DFT results

Ca2InSbO6 (C2/m), -0.8% biaxial strain in the (100) plane by HSE06 => calculated direct band gap 4.099 eV; vs experiment: unstrained Ca2InSbO6 (P21/c): band gap 4.5 eV (powder, diffuse reflectance)
ordered Sb₂Se₂Te₀.₅S₀.₅ (P2/m), (001) biaxial strain, ε = -0.5% by HISS => calculated direct band gap 0.559 eV
germanium carbide (P4₂/mnm) by HSE06 => calculated direct band gap 3.216 eV
GaB₂As₃ (I4̄m2) by r²SCAN => calculated direct band gap 0.761 eV
Ag3AsS4 (I-42m) by r²SCAN+D4+SOC => calculated direct band gap 0.776 eV
ordered Cs₀.₇₅Rb₀.₂₅Br (Cmmm), under uniaxial strain of +1% in the [001] direction by DD-RSH-CAM => calculated direct band gap 7.586 eV
MgZnSn2O6 (R3) by HISS => calculated direct band gap 5.263 eV, hole effective mass (harmonic mean over directions) 2.243 mₑ
CsCd4P3 (P4/mmm) by r²SCAN0 => calculated direct band gap 2.024 eV
zinc-blende CdS (F-43m), +3% shear strain between [110] and [001] by HSE06 => calculated direct band gap 2.063 eV; vs experiment: unstrained CdS (sphalerite, F-43m): band gap 2.42 eV (298 K)
BiNbO4 (C2/c), -2% biaxial strain in the (001) plane by r²SCAN => calculated direct band gap 2.986 eV; vs experiment: BiNbO4 (P-1): optical gap 3.36 eV (at an unstated temperature, by diffuse reflectance, on a polycrystal)
scandium sesquisulfide (C2/m), under uniaxial strain of -1.5% in the [010] direction by DD-r²SCANH => calculated direct band gap 2.494 eV; vs experiment: unstrained Sc2S3 (Fddd): band gap 2.8 eV
Zn3NCl2I (Pm) by DD-r²SCANH => calculated direct band gap 3.345 eV
ordered Cd₀.₈Zn₀.₂Se₀.₄Te₀.₆ (R3m) by LDA (remark: doubtful: the gap is so narrow that the bands may be crossed or inverted) => calculated direct band gap 0.045 eV
NaK₂H₂F (Cm), (001) biaxial strain, ε = -2.4% by HSE06 => calculated direct band gap 4.657 eV
rocksalt zinc(II) oxide (Fm3̄m), applied [110]–[001] shear of +3.6% by HSE06 => calculated direct band gap 3.717 eV; vs experiment: unstrained ZnO (wurtzite, P63mc): band gap 3.2 eV
BSe (R-3m) by HSE06+D3(BJ) => calculated direct band gap 3.955 eV
Sn₂ZrS₅Se (P3m1), (0001) biaxial strain, ε = -1.6% by SCAN+rVV10 => calculated direct band gap 1.330 eV
CdHgTeSe (Cm), on the lattice of MgHgTeSe by HSE06 => calculated direct band gap 0.658 eV
AgScTe₂ (P4̄2₁m) by TM => calculated direct band gap 0.592 eV
CuSrSeF (P4/nmm), under uniaxial strain of -1% in the [110] direction by HSE06 => calculated direct band gap 2.426 eV, ΔE vs. the undeformed cell 0.377 meV atom⁻¹, applied uniaxial stress (σ > 0 for tension) -0.659 GPa; vs experiment: CuSrSeF (P4/nmm): optical gap 2.8 eV (at an unstated temperature, by optical transmission, on a film)
ordered In₀.₅Al₀.₅P₀.₇₅As₀.₂₅ (R3m), (0001) biaxial strain, ε = -1.5% by HSE06 => calculated direct band gap 1.608 eV, ΔE vs. the undeformed cell 5.469 meV atom⁻¹, mean in-plane stress σ∥ (positive = tensile) -2.521 GPa
thallium bismuth disulfide (R3m), in the unit cell of TlBiSe₂ by evGW0@r²SCAN => calculated direct band gap 1.711 eV; vs experiment: unstrained TlBiS2 (R-3m): band gap 0.4 eV
RhLiS₂ (P3̄m1) by HSE06 => calculated direct band gap 2.211 eV
HfMgN₂ (P3m1) by HSE06 => calculated direct band gap 4.441 eV
ordered Hf₀.₅Zr₀.₅S₂ (P3̄m1), (0001) plane strained biaxially by +2.25%, remaining dimensions unchanged by B3PW91 => calculated direct band gap 2.650 eV
Ti₂HfSiO₈ (Cmm2), pressure: 4.5 GPa by r²SCAN+D3(BJ)-ATM => calculated direct band gap 2.146 eV
ordered Zn₂PI₀.₅Br₀.₅ (I4̄) by r²SCAN => calculated direct band gap 2.276 eV
Ga₂InP₃ (I4̄m2), (001) biaxial strain, ε = -1.2% by MS1 => calculated direct band gap 1.659 eV
Cd4MgZnSe5Te (Cm) by HSE06 => calculated direct band gap 1.654 eV
InGaAl2Sb4 (Amm2) by HSE06 => calculated direct band gap 0.831 eV
ordered PbS₀.₅Se₀.₅ (I4₁/amd), pressure: 2 GPa by r²SCAN => calculated direct band gap 0.534 eV; vs experiment: PbS0.5Se0.5 (alloy, Fm-3m) at ambient pressure: band gap 0.33 eV (300 K)
Y4GaN5 (Immm), on the lattice of Sc4GaN5 by DD-PBE0 => calculated direct band gap 1.027 eV